Calculated properties

With PBEsol, we obtain for GaAlAs2 [Pmm2] a ΔEf of -0.37 eV/atom.

With HSE06, we obtain for ZrTi2O6 [Cm] a calculated smallest direct gap of 4.677 eV.

Calculations on Ag2Rh5 [I4/mmm] (+3% uniaxial strain along [001]) with HSE06 yield a calculated Eg of 0.00 eV.

Calculations on scandium monoantimonide [P6_3/mmc] with HSEsol yield an average DOS within approximately ±0.2 eV of the Fermi level of 0.152 states/eV per atom and a mean magnitude of the group velocity on the Fermi surface of 5.781 10⁵ m/s.

Calculations on α-PbO [P4/nmm] (+3% biaxial strain in the (110) plane, other dimensions held) with optB88-vdW (remark: without LO-TO splitting) yield a maximum zone-center phonon frequency (no LO-TO splitting) of 388 1/cm.

With PBEsol, we obtain for SnGe4C [P3m1] a lowest optical phonon frequency at Γ (imaginary shown as negative) of 41.34 1/cm.

With r2SCAN, we obtain for In2AlAsSb2 [I-4m2] (+3% biaxial strain in the (001) plane) (remark: without LO-TO splitting) a maximum zone-center phonon frequency (no LO-TO splitting) of 306 1/cm.

With r2SCAN, we obtain for Ba2SrCaSe4 [Cmmm] a cell volume per atom of 33.0 Å^3/atom.

With HSE06+D3, we obtain for BCl3 [P63/m] (at 3 GPa) a calculated smallest direct gap of 6.165 eV.

With PET-OMat-S (machine-learned potential), we obtain for Zr2WV3 [R-3m] a modulus of rigidity (Hill average) of 22.90 GPa, a VRH-averaged elastic modulus E of 65.04 GPa, an elastic constant C11 of 158.7 GPa, an elastic constant C12 of 110.1 GPa, an elastic constant C13 of 123.1 GPa and an elastic constant C33 of 206.3 GPa.

With SevenNet-l3i5 (machine-learned potential), we obtain for NiAlGe [F-43m] (+1.6% uniaxial strain along [110]) (remark: without LO-TO splitting) a maximum zone-center phonon frequency (no LO-TO splitting) of 279 1/cm.

With MS-PBEl, we obtain for rutile-type zirconium(IV) oxide (+3% biaxial strain in the (001) plane, other dimensions held) a calculated smallest direct gap of 3.814 eV. When unstrained ZrO2 (monoclinic, P21/c) is measured, the smallest direct gap is 5.3 eV (electron energy loss spectroscopy).

With PBEsol, we obtain for B2PAs [P-4m2] (+0.75% biaxial strain in the (100) plane) (remark: without LO-TO splitting) a maximum zone-center phonon frequency (no LO-TO splitting) of 750 1/cm.

Calculations on SrZn2GeSi [Fmm2] with LDA yield an average DOS within approximately ±0.4 eV of the Fermi level of 0.227 states/eV per atom.

With PBEsol, we obtain for Sc3CuO6 [P-1] (+1.5% biaxial strain in the (010) plane) (remark: without LO-TO splitting) a maximum zone-center phonon frequency (no LO-TO splitting) of 658 1/cm.

Calculations on Co3Pt6Ni2Pd [P-1] with PBEsol yield a mass density of 16.25 g/cm³, an average distance from each atom to its closest neighbor of 2.610 Å, a cell length a of 5.301 Å, a b-axis length of 5.370 Å, a c lattice constant of 5.920 Å and a mean Ni–neighbor distance (12 nearest neighbors) of 2.653 Å.

Calculations on NaKCl2 [R-3m] with vdW-DF3-opt2 yield a cell volume per atom of 25.8 Å^3/atom.

With PBEsol, we obtain for Co2GaGe [Fm-3m] (+4.5% biaxial strain in the (001) plane) a net spin moment of 0.28 Bohr magnetons per atom.

With r2SCAN, we obtain for Ag2LiRhH6 [P-3m1] a static εr of 10.6.

Calculations on LiMgH3 [R3c] with PBEsol yield a static εr of 10.5.

Calculations on Al3PAs2 [I-4m2] with PBEsol yield a hole effective mass (harmonic mean over directions) of 0.266 m0, a modulus of rigidity (Hill average) of 41.69 GPa, a VRH-averaged elastic modulus E of 106.0 GPa, an elastic constant C11 of 141.2 GPa and an elastic constant C12 of 32.32 GPa.

Calculations on CsZnP [P6_3/mmc] with MACE-MPA-0 (machine-learned potential) yield a lowest optical phonon frequency at Γ (imaginary shown as negative) of 40.76 1/cm.

Calculations on CsKLi2Te2 [P4mm] with r2SCAN yield a cell volume per atom of 33.6 Å^3/atom.

With PBEsol, we obtain for Na2ScGaS4 [I-4] a hole effective mass (harmonic mean over directions) of 2.814 m0, a modulus of rigidity (Hill average) of 5.69 GPa, a VRH-averaged elastic modulus E of 15.99 GPa, an elastic constant C11 of 64.94 GPa and an elastic constant C12 of 29.57 GPa.

With AM05, we obtain for PdGeTe [F-43m] a lowest optical phonon frequency at Γ (imaginary shown as negative) of 113.1 1/cm.

With LDA, we obtain for Cu2ZnSiSSe3 [Cm] a calculated smallest direct gap of 0.598 eV.

Calculations on ZrTiZn [P4/mmm] with HSE06 yield a calculated Eg of 0.00 eV.

Calculations on CsNaHgTe2 [I-4m2] with r2SCAN yield a calculated Eg of 0.79 eV.

Calculations on Ba4AsBiO [I4mm] with HISS yield a cell volume per atom of 35.4 Å^3/atom.

Calculations on SnPdTe3S [Cm] with HSE06+D3(BJ) (remark: doubtful) yield a calculated Eg of 0.00 eV.

Calculations on Ga3NAs2 [I-4m2] (+1% biaxial strain in the (001) plane) with r2SCAN yield a strain energy per atom of 1.811 meV atom⁻¹ and an average in-plane normal stress (+ tensile, − compressive) of 1.554 GPa.

Calculations on RbKCl2F2 [Cmcm] with PBEsol yield an isotropic aggregate VS of 1.758 km/s and an elastic Debye temperature θD of 206.2 K.